- GaAlO3 [R3c], biaxially strained by +2.4% in the (0001) plane: PBE0@PBE calculated Eg 5.87 eV; vs experimental value: GaAlO3 (alloy, R-3c): band gap = 6.45 eV (film, XPS energy-loss onset)
- Na5InSe2S2 [P21], +1% uniaxial strain along [001]: PBE0@PBE calculated Eg 3.36 eV
- Au3Al [Pm-3m], using the Au3Mg cell parameters: PBE calculated Eg 0.00 eV
- Y4GaN5 [R-3m]: AM05 calculated Eg 0.47 eV
- BiTaO4 [Cmmm], initial space group Cmmm: GW (G₀W₀@PBE) calculated Eg 2.76 eV; vs experimental value: BiTaO4 (P-1): band gap = 2.77 eV (powder, UV-visible diffuse reflectance)
- Ba2In2O5 [Ima2], +1.5% uniaxial strain along [001]: PBE calculated Eg 0.97 eV; vs experimental value: Ba2In2O5 (Ima2): optical gap = 2.94 eV (at an unstated temperature, by diffuse reflectance spectroscopy, on a polycrystal)
- Mg2HfGeO6 [R3]: HSE06@PBE calculated Eg 5.44 eV
- Pt4Au3Ag2Sn3 [P-3m1], under 6 GPa pressure: optB88-vdW calculated Eg 0.00 eV
- LuFeO3 [P6_3cm], uniaxial strain ∥ [0001]: -0.8%: PBE calculated Eg 0.00 eV; vs experimental value: LuFeO3 (P63cm): optical gap = 2.0 eV (give or take 0.1, taking the gap as direct, at an unstated temperature, by optical absorption, on a film)
- Ga2Al2SbPAs2 [Ama2]: r2SCAN calculated Eg 1.05 eV
- SrCaTa2O6 [Amm2], using the SrCaRu2O6 cell parameters: PBE calculated Eg 0.00 eV
- LaAgAu [P-6m2]: PBE calculated Eg 0.00 eV
- hcp La [P6_3/mmc], biaxially strained by +3% in the (0001) plane: revPBE+SOC calculated Eg 0.00 eV; vs experimental value: unstrained La (fcc, Fm-3m): band gap = 0 eV (a metal, no gap)
- ZrSiN2O [Cc]: revPBE calculated Eg 3.51 eV
- cubic CdS [F-43m]: PBEsol+D3(BJ) calculated Eg 0.97 eV; vs experimental value: band gap = 2.4 eV (sphalerite)
- CsTlI3 [Fm-3m]: HSE06 calculated Eg 0.00 eV
- TiPdAlAs [Pmn21], +0.8% uniaxial strain along [010]: PBE calculated Eg 0.00 eV
- SnPbSTe [Pmn2_1], (010) in-plane biaxial strain of -3%, no out-of-plane cell relaxation: PBE calculated Eg 0.00 eV
- InGaO3 [Cm]: PW91 calculated Eg 1.07 eV; vs experimental value: InGaO3 (β-Ga2O3 type, C2/m): band gap = 3.3 eV (approximate)
- C54 TiSi2 [Fddd], (001) in-plane biaxial strain of +3.6%, no out-of-plane cell relaxation: PBE calculated Eg 0.00 eV; vs experimental value: unstrained TiSi2 (Fddd): band gap = 0 eV (a metal, no gap)
- PtFe [Pm-3m], under 7.5 GPa pressure: LDA calculated Eg 0.00 eV; vs experimental value: PtFe (P4/mmm) at ambient pressure: band gap = 0 eV (metallic, no gap)
- GeSi6 [R3m], +3% shear strain between [11-20] and [1-100]: GFN1-xTB (tight binding) calculated Eg 0.16 eV
- Ge3Si [R3m], [0001], [11-20] shear strain component = +1.2%: revTPSS calculated Eg 0.31 eV
- MgZn2O3 [P3m1], P3m1 order with 33% unlike pairs: HSE06@PBE calculated Eg 3.09 eV; vs experimental value: MgZn2O3 (alloy, P63mc): band gap = 3.99 eV (film, optical transmission)
- Tl3ClBr2 [P-6m2], -2.4% biaxial strain in the (0001) plane: rSCAN calculated Eg 2.48 eV
- φ-AgIn2 [I4/mcm], biaxially strained by -0.8% in the (001) plane: LDA calculated Eg 0.00 eV; vs experimental value: unstrained AgIn2 (C16, I4/mcm): band gap = 0 eV (a metal, no gap)
- anatase HfO2 [I41/amd]: PBE0 calculated Eg 6.80 eV; vs experimental value: HfO2 (phase not stated): band gap = 5.9 eV
- GeSi3O8 [Cmmm], +1.5% biaxial strain in the (010) plane: r2SCAN calculated Eg 3.99 eV
- YGa2N3 [P3m1]: HSE06@PBE calculated Eg 2.24 eV
- SnCSi6 [R3m], biaxially strained by +0.5% in the (0001) plane: GFN1-xTB (tight binding) calculated Eg 0.00 eV
- In4Sb2STe8 [C2/m]: HSE06 calculated Eg 0.00 eV
- NbZr2S6 [P-3m1], at 3 GPa: LAK calculated Eg 0.00 eV